1. antiperovskite Sr3SnO in Pm-3m, cubic: DFT-PBEsol bulk modulus 49 GPa
2. CrMnP2S6 in C2, monoclinic: vdW-DF mean atomic volume 21 Å³/atom
3. c-BP: DFT-PBE mean atomic volume 12 Å³/atom; vs experimental value: volume = 11.68 Å³/atom (diffraction)
4. K2PbGeO4 in C2: LAK electron band mass 1.24 m0
5. HfWO5 in Pmn21, at 16 GPa: DFT-r2SCAN electron band mass 0.65 m0
6. HfSSe, free-standing 2D crystal, +3.2% uniaxial strain along the shortest lattice vector: DFT-r2SCAN (remark: doubtful) E_vac − E_VBM 6.0 eV
7. TaNb2VO10 in Pm, -1.2% uniaxial strain along [010]: PET-OMat-S+D3(BJ) (machine-learned potential) strain energy per atom 1.329 meV/atom, applied uniaxial stress (σ > 0 for tension) -2.543 GPa
8. In2GaAlP2As2 in Pm, monoclinic, Pm-ordered, unlike-pair fraction 46%: GFN1-xTB (tight binding) mean atomic volume 24 Å³/atom
9. Ti2C in R-3m: DFT-PBE electronic DOS in a window of about ±0.2 eV centered on the Fermi energy 0.642 states/eV per atom, avg. Fermi velocity vF 2.854 10⁵ m/s
10. HgZnSeTe in Pmm2, orthorhombic: DFT-PBEsol a 4.274 Å, cell length b 4.326 Å, cell length c 6.115 Å, density ρ 6.940 g/cm3, average nearest-neighbor distance ⟨dNN⟩ 2.569 Å
11. TeMoO6 in P4mm, tetragonal: DFT-PBEsol isotropic shear modulus μ (Hill approximation) 109.8 GPa, E_VRH 273.9 GPa, elastic stiffness coefficient c11 347.3 GPa, elastic stiffness coefficient c12 203.2 GPa, elastic stiffness coefficient c13 42.87 GPa, elastic stiffness coefficient c33 369.4 GPa
12. LiCdPO4 in Pnma, -2.25% uniaxial strain along [100]: DFT-PBEsol a 10.52 Å, cell length b 6.342 Å, cell length c 4.817 Å, density ρ 4.429 g/cm3, average nearest-neighbor distance ⟨dNN⟩ 1.725 Å, shortest O nearest-neighbour distance 1.534 Å